Computed values

Q: What does LDA give for Al$_{Pt}$ in skutterudite Pt$_4$BaGe$_{12}$ (1 out of 8) (remark: doubtful: it includes the strain energy of another functional's geometry)?
A: The ΔE$_{sub}$ is 1.5 eV.

Q: What does AM05 give for Ti substituting for Hf (15-fold site) in Hf2Ni12P7 in P-6 (1 in 4) (remark: doubtful: it includes the strain energy of another functional's geometry)?
A: The ΔE$_{sub}$ is 0.5 eV.

Q: What does PET-OMAD-S (machine-learned potential) give for AlZn$_5$Y$_6$ in Cmmm?
A: The bulk elastic modulus is 59 GPa.

Task: estimate the TASK result for a neutral In interstitial in Ca2Pt3InAl4 in P-4m2 (30-atom cell).
Answer: average DOS within approximately ±0.4 eV of the Fermi level 0.370 states/eV per atom

Q: What does PBEsol give for a (001)-oriented film of InLiF$_3$ (thickness ≈ 13 Å, indices referred to the ordered cell, Tl substituted for the outermost In)?
A: The average DOS within approximately ±0.2 eV of the Fermi level is 0.226 states/eV per atom.

Experimentally, bulk MgSnN2 (alloy, Fm-3m) has a band gap of 2.3 eV.
Q: What does LDA give for a (100)-oriented surface of magnesium tin nitride (MgSnN$_2$) in Pna2$_1$ (5.9 Å thick film)?
A: The calculated bandgap is 0.6 eV.

Task: estimate the r2SCAN result for a neutral K vacancy in K2AgCuF6 in I4/mmm (30-atom cell).
Answer: average displacement of first-nearest-neighbor atoms away from the defect site 0.051 Å and largest displacement magnitude among host-lattice atoms 0.168 Å

Task: estimate the HSE06 result for Te$_{Br}$ in K$_3$F$_2$Br in Immm (1 out of 5).
Answer: cell length a 4.375 Å, length of lattice vector b 5.319 Å, c lattice constant 13.66 Å, mean dopant-site bond length (CN = 8) 3.585 Å and per-atom volume change ΔV/V$_0$ 2.185 %